DFT results

crystal & space group & system & experiment & method & remark & result \\
\hline
SnSSe & P3m1, #156 & - & SnSSe (alloy, P-3m1): band gap = 1.59 eV (nanostructure, diffuse reflectance) & PBE+D3(BJ) & - & theoretical widest gap in the density of states around E$_{F}$ 0.362 eV; theoretical energy gap between occupied and unoccupied states 0.362 eV \\
Ti5CN4 & R-3m & - & - & DFT-PBE & - & DOS near E$_{F}$ (about ±0.4 eV) 0.372 states/eV per atom \\
In$_{3}$NAsSb & Cm, #8 & - & - & DFT (r2SCAN) & - & formation energy -0.03 eV/atom \\
Cu$_{2}$SeO$_{5}$ & C2/m, #12 & - & - & DFT (LDA) & doubtful: it includes the strain energy of another functional's geometry & formation energy -0.49 eV/atom \\
TiGeSi & Fdd2, #43 & (100)-oriented surface, film 6.1 angstroms in thickness & - & DFT (LDA) & doubtful: it includes the strain energy of another functional's geometry & surface energy per unit area 2.19 J m⁻² \\
cubic GaP & - & (110)-oriented surface, film 11.7 angstroms in thickness & electron affinity = 3.45 eV (single crystal, (110) face, cleaved surface, approximate preliminary value, photoemission) & HSE06@PBE & - & conduction band minimum below the vacuum level 3.90 eV \\
ScInAl$_{2}$N$_{4}$ & Pm, #6 & Ge atom occupying a N lattice site (next to 3 Al and 1 In), on 1 of 16 sublattice sites & - & DFT-PBE & - & cell parameter a 5.522 angstrom; b lattice parameter 3.391 angstrom; lattice constant c 5.779 angstrom; mean dopant–neighbour distance over the 4 closest atoms 2.447 angstrom; volume change per atom 4.946 % \\
Al$_{4}$P$_{3}$Sb & Pmm2, #25 & - & - & PBEsol0 & - & theoretical energy band gap 1.86 eV \\
BiSbSTe$_{2}$ & R3m, #160 & free-standing 2D crystal, 1 layer thick & - & PBE+D3(BJ) & doubtful & E$_{vac}$ − E$_{VBM}$ 6.03 eV \\
CuAl2-type Zr$_{2}$Ni & - & Ta atom occupying a Zr lattice site, on 1 of 16 sublattice sites & - & DFT-PBE & - & cell parameter a 6.485 angstrom; lattice constant c 5.206 angstrom; mean dopant–neighbour distance over the 15 closest atoms 3.120 angstrom; volume change per atom -1.115 % \\
BaGa$_{4}$Sn & P3m1, #156 & (11-20)-oriented surface, film 4.8 angstroms in thickness & - & DFT-PBEsol & - & surface energy per unit area 0.55 J m⁻² \\
delta′-Ti$_{2}$N & - & Cl atom occupying a N lattice site, on 1 of 10 sublattice sites & - & MACE-MPA-0 (machine-learned potential) & - & substitution energy E$_{sub}$ 4.39 eV \\
MgSiP$_{2}$ & Pna2$_{1}$, #33 & (010)-oriented surface, film 12.1 angstroms in thickness & bulk MgSiP2 (chalcopyrite, I-42d): band gap = 2.34 eV (UV-vis-NIR transmittance) & r²SCAN+rVV10 & - & theoretical smallest valence-to-conduction band gap at the same k-point 2.016 eV \\
Hf$_{2}$Ti$_{2}$CN$_{3}$ & R-3m, #166 & (11-20)-oriented surface, film 6.3 angstroms in thickness & - & DFT (r2SCAN) & doubtful: it includes the strain energy of another functional's geometry & surface energy per unit area 3.12 J m⁻² \\
ScInSi$_{2}$O$_{7}$ & C2, #5 & - & - & DFT-PBE & - & theoretical widest gap in the density of states around E$_{F}$ 3.653 eV; theoretical energy gap between occupied and unoccupied states 3.653 eV \\
chalcopyrite AgAlSe$_{2}$ & - & (110)-oriented surface, film 6.4 angstroms in thickness & bulk AgAlSe2 (chalcopyrite, I-42d): band gap = 2.55 eV & DFT-PBEsol & - & theoretical energy band gap 1.48 eV \\
Cu$_{2}$InAlO$_{4}$ & P-6m2, #187 & - & - & SevenNet-0 (machine-learned potential) & - & G$_{Hill}$ 36.43 GPa; VRH Young's modulus 100.4 GPa; stiffness matrix element C11 164.2 GPa; stiffness matrix element C12 85.57 GPa; stiffness matrix element C13 104.5 GPa; stiffness matrix element C33 442.9 GPa \\
Ge$_{3}$As$_{4}$ & P-43m, #215 & neutral As vacancy, 28-atom supercell, Ge-rich conditions & - & PET-OMat-S (machine-learned potential) & - & energy of formation 1.37 eV \\
Cd$_{2}$HgZn$_{2}$Se$_{3}$S$_{2}$ & Cm, #8 & - & - & DFT-PBEsol & - & V/N 25.0 A^3/atom \\
triclinic ordered Sb2Se0.25S0.25Te2.5 & P-1 & - & - & PET-OMAD-S+D3(BJ) (machine-learned potential) & - & V/N 28.6 A^3/atom \\
MgCd$_{2}$ZnO$_{4}$ & Pm, #6 & - & - & HSE06@PBE & - & theoretical widest gap in the density of states around E$_{F}$ 2.000 eV; theoretical energy gap between occupied and unoccupied states 2.000 eV \\
Hf5CN4 & I4/m & - & - & DFT (r2SCAN) & - & formation energy -1.87 eV/atom \\
MgNiTe$_{4}$ & P2$_{1}$/c, #14 & (001)-oriented surface, film 6.7 angstroms in thickness & - & DFT-PBEsol & - & electron work function 4.82 eV \\
NaSbTe$_{2}$ & P3m1, #156 & (11-20)-oriented surface, film 13.0 angstroms in thickness & - & DFT (r2SCAN) & doubtful: the cells may differ in a second way, such as a distortion that only some of them made, so their differences needn't come from the stated change & E$_{vac}$ − E$_{VBM}$ 5.23 eV \\